{"compound": "monoclinic Li2SnSe3", "space_group": "Cc", "method": "hybrid DFT (HSE06)", "calculated smallest direct gap [eV]": 2.19, "calculated electronic band gap Eg with SOC included [eV]": 2.11}
{"compound": "MgO", "system": "Ag substitutional on Mg", "method": "the study of a defect (r2SCAN, against HSE06's band edges)", "defect formation enthalpy at mid-gap EF under the growth conditions most favourable to the defect [eV]": 1.91}
{"compound": "cubic Ta24W7Ga", "space_group": "Fm-3m", "method": "DFT (r2SCAN)", "crystallographic density Dx [g/cc]": 17.06, "energy above the lowest-energy combination of other phases [meV atom⁻¹]": 43, "atomisation energy per atom [eV atom⁻¹]": 7.84, "D(EF) [per eV per atom]": 0.84}
{"compound": "hexagonal MgZr4N3", "space_group": "P63/mmc", "system": "non-spin-polarized", "method": "DFT (r2SCAN)", "V/N [Å³ per atom]": 15.0}
{"compound": "orthorhombic SrZrSe3", "space_group": "Pnma", "method": "the study of doping limits (r2SCAN, against HSE06's band edges)", "n-type doping limit (E_CBM − EF) [eV]": -0.53, "EF − EV at the p-type doping limit [eV]": -0.52, "higher of the two doping limits, each measured into the gap from its band edge [eV]": -0.52}
{"compound": "CrFe4", "space_group": "Fmmm", "system": "(117) surface", "method": "DFT (r2SCAN)", "surface energy [J/m2]": 2.68}
{"compound": "tetragonal MgTa2O6", "space_group": "P42/mnm", "system": "non-spin-polarized", "method": "DFT (r2SCAN)", "E_form [eV atom⁻¹]": -3.13}
{"compound": "(100) rocksalt CaPo surface", "method": "r2SCAN+rVV10", "surface energy [J/m2]": 0.42}
{"compound": "GdIn", "space_group": "P4/mmm", "system": "(110) surface", "method": "DFT (r2SCAN)", "remark": "on (110), with the saddle 0.26 eV below the gas", "DFT-r2SCAN reaction barrier for H2O dissociation starting from the free molecule and clean surface [eV]": 0.00}
{"compound": "trigonal ScAl2Ge2", "space_group": "P-3m1", "method": "DFT (PBEsol)", "modulus of elasticity in shear [GPa]": 34, "Young's modulus of elasticity [GPa]": 90}
{"compound": "orthorhombic Nd5BiTe4", "space_group": "Immm", "method": "hybrid DFT (HSE06)", "remark": "4f levels left out", "calculated band gap [eV]": 0.00}
{"compound": "trigonal Li3Ni4Sn2", "space_group": "P-3m1", "method": "DFT (r2SCAN)", "modulus of elasticity in shear [GPa]": 33, "Young's modulus of elasticity [GPa]": 89}
{"compound": "cubic BeTe", "space_group": "F-43m", "experiment": "smallest direct gap = 4.2 eV, band gap = 2.7 eV (zincblende), density = 5.09 g/cm³ (zincblende, calculated density)", "method": "HSE06+D3", "calculated smallest direct gap [eV]": 4.42, "calculated electronic band gap Eg with SOC included [eV]": 2.21, "crystallographic density Dx [g/cc]": 5.33, "energy above the lowest-energy combination of other phases [meV atom⁻¹]": -451}
{"compound": "orthorhombic Cs2CoO3", "space_group": "Cmce", "method": "DFT (r2SCAN)", "magnetic moment per atom [μ_B/atom]": 0.00}
{"compound": "monoclinic (NO2)2(S3O10)", "space_group": "Cc", "system": "(010)-oriented surface", "method": "r2SCAN+rVV10", "surface energy [J/m2]": 0.24}
{"compound": "AgBiTe", "space_group": "C2/m", "method": "r2SCAN+rVV10", "V/N [Å³ per atom]": 29.6}
{"compound": "NiSc7Cr8Te8O48", "space_group": "P-1", "method": "r2SCAN+U", "remark": "the magnetic order is undecided", "magnetic moment per atom [μ_B/atom]": 0.12}
{"compound": "rhombohedral Sc4C2S", "space_group": "R-3m", "method": "r2SCAN+rVV10", "V/N [Å³ per atom]": 16.3}
{"compound": "tetragonal Ruddlesden–Popper Ca3Mn2O7", "method": "DFT (r2SCAN)", "K0 [GPa]": 173}
{"compound": "La2Pd4Zn5", "space_group": "Fmmm", "method": "DFT (r2SCAN)", "V/N [Å³ per atom]": 18.9}
{"compound": "orthorhombic W3O8", "space_group": "Cmmm", "method": "DFT (r2SCAN)", "K0 [GPa]": 293}
{"compound": "calcite-type InBO3", "space_group": "R-3c", "method": "r2SCAN+rVV10", "magnetic moment per atom [μ_B/atom]": 0.00}
{"compound": "orthorhombic Ga2Te2S", "space_group": "Imm2", "method": "r2SCAN+rVV10", "K0 [GPa]": 31}
{"compound": "(101) orthorhombic ErRhGe surface", "space_group": "Pnma", "method": "DFT (r2SCAN)", "surface energy [J/m2]": 1.29}